Within HSE06+D3(BJ), SnGe3S8 (C2/m) is found to have a volume per atom of 19.5 Å³/atom.
orthorhombic Hf2VN3 (Immm) was studied in HSE06, where its heat of formation equals -1.70 eV/atom.
Within rev-vdW-DF2, ε-tantalum nitride (P-62m) is found to have a volume per atom of 11.3 Å³/atom. Experiment gives it a volume of 11.34 Å³/atom (diffraction).
Within PBEsol+SOC, tetragonal FeRh3Al2 (P4/mmm) (uniaxial strain ε = +1.5% along [100]) is found to have a net spin moment of 0.69 Bohr magnetons per atom.
tetragonal LiLa2AuO2Se2 (P-4m2) was studied in r2SCAN (remark: without LO-TO splitting), where its highest-frequency Γ mode without LO–TO splitting equals 440 1/cm.
Within r2SCAN+rVV10, BaSrTa2N2O4 (I4mm) is found to have a heat of formation of -2.68 eV/atom.
CeZrPd2Sb2 (C2/m) (+3% uniaxial strain along [11-20]) was studied in PBEsol, where its volume per atom equals 21.3 Å³/atom.
triclinic CoHgC4N4Se3S (P1) was studied in PBEsol, where its elastic-constant Debye temperature T_D equals 118.3 K.
Within PET-OMAD-S (machine-learned potential), triclinic AlPS2Se2 (P1) is found to have a heat of formation of -0.46 eV/atom.
tetragonal W2MoB2 (P4/mbm) was studied in MS1, where its heat of formation equals -0.23 eV/atom.
monoclinic MgCd2Sc6In3 (C2/m) was studied in PBEsol (remark: doubtful: the cell and its end members may not have kept one structure), where its MgSc2In–CdSc2In mixing energy (P4/mmm endmembers as reference) equals 0.730 meV/atom.
Within optB86b-vdW, rhombohedral CsYIn2Br6 (R3) (remark: doubtful: it includes the strain energy of another functional's geometry) is found to have a heat of formation of -1.63 eV/atom.
tetragonal Zr4PdAu (P4/mmm) was studied in PBEsol, where its volume per atom equals 20.0 Å³/atom.
orthorhombic RbNa2H3 (Immm) was studied in HSE06, where its frequency of the lowest Γ-point optical mode (negative values denote imaginary frequencies) equals 73.68 1/cm.
Within r2SCAN, tetragonal PdCo8 (I4/mmm) (ε_biax = +3% in the (001) plane) (remark: without LO-TO splitting) is found to have a highest-frequency Γ mode without LO–TO splitting of 250 1/cm.
orthorhombic NbRuPtPd (Pmmm) was studied in r2SCAN, where its volume per atom equals 15.0 Å³/atom.